First-principles data

At the rVV10 level, CrCuO2 [R-3m] shows a bulk modulus K of 153 GPa. Experimentally, it has a bulk modulus of 156.7 GPa (powder, high-pressure X-ray diffraction).

At the B3LYP level, GeLi2O3 [Cmc2_1] shows a unit cell dimension a of 9.629 Å, a unit-cell edge length b of 5.491 Å and a c of 4.912 Å. As measured, GeLi2O3 (Cmc21) has a = 9.634, b = 5.481, c = 4.843 Å (diffraction, on the paper's own axes).